Computed values

## trigonal LaAlO3 (lanthanum aluminate) (P3m1)
GW (G0W0@PBE) results
calculated smallest direct gap: 3.861 eV
expt.: LaAlO3 (R-3c): band gap = 5.6 eV (single crystal, optical measurement)

## cubic PbTiO3 (Pm-3m)
DFT-HSE06 results
calculated smallest direct gap: 2.797 eV

## orthorhombic Rb2PbO3 (Cmcm)
HSE06@PBE results
calculated smallest direct gap: 2.812 eV

## trigonal ordered Ge0.125Si0.875 (P3m1)
DFT-HSE06 results
calculated smallest direct gap: 1.535 eV